First-principles data

ordered Zr0.5Ti0.5Cl2F (space group #139) by PBEsol => volume 24.1 Å³ per atom
Al3Hf3PtSi2 (space group #189) by TPSS => energy of formation -0.73 eV per atom
HfPt2Se5Te (space group #8) by r²SCAN+D3(BJ) => volume 24.2 Å³ per atom
MoN4Zn3 (space group #121) by PET-OMat-S (machine-learned potential) => volume 12.4 Å³ per atom [experiment: MoN4Zn3 (Pmn21): volume = 12.33 Å³/atom (295 K, diffraction)]